DFT results

We ran DFT-LDA on Ta3Nb4N7 in C2/m and found that its formation energy is -1.60 eV per atom.
We ran SevenNet-l3i5 (machine-learned potential) on BaPbTi2O6 in Amm2 (remark: doubtful: it relaxed to a cell whose proportions differ from the given one's by over 8%) and found that its formation energy is -2.70 eV per atom.
When In6PAs2Sb3 in Cm is calculated with optB88-vdW (remark: doubtful: it includes the strain energy of another functional's geometry), the formation energy is 0.00 eV per atom.
In the lab, KTaO3 (perovskite, Pm-3m) shows a formation enthalpy of -1408 kJ/mol (powder, calorimetry). We ran MACE-MPA-0 (machine-learned potential) on potassium metatantalate (KTaO3) in Pnma (remark: doubtful) and found that its formation energy is -2.59 eV per atom.
We ran PET-OMat-S+D3(BJ) (machine-learned potential) on In2SeS in P3m1 (P3m1 order with 33% unlike pairs) and found that its formation energy is -0.54 eV per atom.
When Ti5Nb2N7 in C2/m is calculated with r2SCAN meta-GGA, the formation energy is -1.72 eV per atom.
We ran r²SCAN+D3(BJ) on NbPtS2Se2 in P3m1 and found that its formation energy is -0.76 eV per atom.
Measurements on Sb2Se3 (orthorhombic, Pnma) find a formation enthalpy of -127.6 kJ/mol, or -0.2645 eV/atom (298 K). When Sb2Se3 in Pnnm is calculated with revPBE+D3(BJ) (remark: doubtful: it includes the strain energy of another functional's geometry), the formation energy is -0.23 eV per atom.
We ran DFT (PBE) on ordered Hf0.75Ti0.25O2 in Pm-3m (remark: doubtful: it includes the strain energy of another functional's geometry) and found that its formation energy is -3.32 eV per atom.
When ordered GeS0.25Se0.5Te0.25 in Pm is calculated with LAK (remark: doubtful: it includes the strain energy of another functional's geometry), the formation energy is -0.07 eV per atom.
When Al5PAsSb3 in R3m is calculated with r2SCAN meta-GGA (remark: doubtful: it includes the strain energy of another functional's geometry), the formation energy is -0.36 eV per atom.
We ran r2SCAN meta-GGA on Nb2TaRe in P2/m (remark: doubtful: it includes the strain energy of another functional's geometry) and found that its formation energy is -0.19 eV per atom.
We ran PBE+U on potassium trifluoromanganate (KMnF3) in Imma and found that its formation energy is -3.04 eV per atom.
Experiment gives SiO2 (alpha quartz, P3121) a formation enthalpy of -910.94 kJ/mol. When silicon(IV) oxide (SiO2) in P6222 is calculated with WC (remark: doubtful: it includes the strain energy of another functional's geometry), the formation energy is -2.76 eV per atom.
When Cr2OSI2 in Pmm2 is calculated with r²SCAN+rVV10, the formation energy is -1.14 eV per atom.
We ran PBE+D3(BJ) on Rb2KInF6 in Fm-3m (remark: doubtful: it includes the strain energy of another functional's geometry) and found that its formation energy is -2.78 eV per atom.